Simulation summary

SCAN+rVV10 run on HfZr₃O₈ [C222] finished: CBM effective mass = 0.65 m0
HSE06 run on CuAg₂C₃N₃SeS₂ [Cm] finished: calculated energy gap = 3.18 eV
GAM run on CuSbN2 [I-42d] finished: calculated energy gap = 0.00 eV
r2SCAN0 run on rock-salt SrO [Fm-3m] finished: mean atomic volume = 17.1 Å³ per atom [measured: volume 17.18 Å³/atom (diffraction)]
HSE06 run on ScPdNi₄ [F4̄3m], uniaxial [110] strain of +1.5% finished: mean atomic volume = 12.7 Å³ per atom
HSE06+D3(BJ) run on V4Te7Se [P3m1] finished: magnetization M = 0.46 Bohr magnetons per atom
PBEsol run on AgGaSi₅ [P4/mmm] (remark: without LO-TO splitting) finished: maximum zone-center phonon frequency (no LO-TO splitting) = 290 cm-1
PBEsol run on Mg₂GeSe₄ [Fd3̄m], at 1.5 GPa finished: mean atomic volume = 22.3 Å³ per atom
LDA run on Co₂FeAl [Fm3̄m], uniaxial ε_[001] = -3.6%, ε⊥ = 0 finished: electronic DOS in a window of about ±0.2 eV centered on the Fermi energy = 0.618 states/eV per atom, average vF = 3.166 10⁵ m/s, spin polarization around the Fermi energy = -30.39 %, largest local spin magnetic moment μ_spin = 2.489 Bohr magnetons, strain energy per atom = 15.06 meV per atom, uniaxial stress (tension positive) = -12.49 GPa [measured: CoFe0.5Al0.5 (Pm-3m): ordered moment 2.68 μB (film, 10 nm, for Fe, 300 K, XMCD sum rules)]
r2SCAN+SOC run on BaCdAu₂Zn [F222] finished: electronic DOS in a window of about ±0.2 eV centered on the Fermi energy = 0.413 states/eV per atom
r2SCAN run on Ra2LaBiO6 [C2/m] finished: enthalpy of formation = -2.55 eV atom⁻¹
PBEsol run on MgZnO₂ [P6̄m2], at 3 GPa (remark: without LO-TO splitting) finished: maximum zone-center phonon frequency (no LO-TO splitting) = 525 cm-1
rMS-RPBEl run on orthorhombic magnesium silicon nitride finished: mean atomic volume = 10.9 Å³ per atom
SevenNet-0 (machine-learned potential) run on PdAu₂Zn₂ [R3̄m], at 1.5 GPa finished: wavenumber of the lowest-lying optical phonon at the Brillouin zone centre (negative if imaginary) = 60.78 cm-1
PBEsol+DMFT run on ScVF₆ [Fm3̄m] finished: max. long-lived d moment (PM state) = 1.961 Bohr magnetons, max. d-shell μ_inst = 2.079 Bohr magnetons
r2SCAN+D3(BJ) run on Nb₂SnSSe₅ [P3m1] finished: wavenumber of the lowest-lying optical phonon at the Brillouin zone centre (negative if imaginary) = 21.19 cm-1
PBEsol run on MgY₃Si₂ [P4/mmm] finished: calculated energy gap = 0.00 eV
PET-OMAD-S (machine-learned potential) run on IrAl5 [Pmmm], +0.8% biaxial strain in the (010) plane finished: mean atomic volume = 15.0 Å³ per atom
PBEsol run on Ag₂ZnGeSeS₃ [Cm] finished: max. Γ phonon freq. (computed cell) = 360.0 cm-1, Ag₂ZnGeS₄–Ag₂ZnGeSe₄ mixing energy (I4̄2m endmembers as reference) = 1.655 meV per atom
r2SCAN run on MgAl2O4 spinel [Fd-3m], +1% uniaxial strain along [110] finished: theoretical density = 3.560 g/cc, average nearest-neighbor distance = 1.917 Å, distance from oxygen to the closest atom in its first coordination shell = 1.912 Å, maximum first-shell O–neighbour separation r_max = 1.947 Å, average transverse strain = -0.266 % [measured: unstrained MgAl2O4 (spinel, Fd-3m): density 3.55 g/cm³]
HSE06 run on SrNiF₆ [R3̄m] finished: calculated energy gap = 3.75 eV
HSE06 run on rock-salt HfC [Fm-3m], +3% biaxial strain in the (111) plane, other dimensions held finished: wavenumber of the lowest-lying optical phonon at the Brillouin zone centre (negative if imaginary) = 348.8 cm-1
PBEsol run on Tl₂PdO₂ [Cmc2₁] finished: enthalpy of formation = -0.51 eV atom⁻¹
r2SCAN run on RhPt₂Sn [P4/mmm], uniaxial [110] strain of -1.2% finished: electronic DOS in a window of about ±0.2 eV centered on the Fermi energy = 0.635 states/eV per atom, average vF = 3.066 10⁵ m/s, strain energy per atom = 2.101 meV per atom, uniaxial stress (tension positive) = -3.606 GPa